Compound  Functional  Calculated maximum gap around the Fermi energy [eV]  Calculated HOMO-LUMO gap [eV]  measured
ilmenite-type zinc metastannate  r2SCANh  3.176  3.176  optical gap 3.7 eV (at an unstated temperature, by optical absorption)